Compound; Symmetry; Case; experiment; Method; Volume [Å³/atom]
antifluorite Li2S; Fm-3m, #225; -; volume = 15.62 Å³/atom (diffraction); DFT (PBEsol); 15.1
cubic BAs; F-43m, #216; under an applied pressure of 6 GPa; BAs (F-43m) at ambient pressure: volume = 13.63 Å³/atom (diffraction); PET-OMat-S (machine-learned potential); 13.4
B3 ZnO; -; under an applied pressure of 6 GPa; ZnO (P63mc) at ambient pressure: volume = 11.90 Å³/atom (293 K, diffraction); DFT (r2SCAN); 11.4
ZrSiC2; P3m1; +1.2% uniaxial strain along [11-20]; -; DFT (PBEsol); 13.2
cubic ZnIn2S4; Fd-3m, #227; -; volume = 21.21 Å³/atom (diffraction); MS2; 21.4
tetragonal Ti2CuAl; P4/mmm, #123; -; -; PET-OMat-S (machine-learned potential); 15.3
sphalerite-type CdSe; -; under biaxial strain of +0.5% in the (001) plane; unstrained CdSe (P63mc): volume = 28.05 Å³/atom (diffraction); PET-OMAD-S (machine-learned potential); 28.2
tetragonal RuO2; P42/mnm, #136; -; volume = 10.46 Å³/atom (diffraction); DFT (PBE); 10.6